{"compound": "In2Zn3S6", "space_group": "#156", "system": "ε_[1-100] = +0.75%, uniaxial", "experiment": "unstrained In2Zn3S6 (P3m1): volume 22.29 Å³/atom (diffraction)", "method": "rev-vdW-DF2", "volume [Å³ per atom]": 21.8}
{"compound": "PtAg", "space_group": "P-6m2", "system": "+0.75% uniaxial strain along [0001]", "method": "AM05", "volume [Å³ per atom]": 15.7}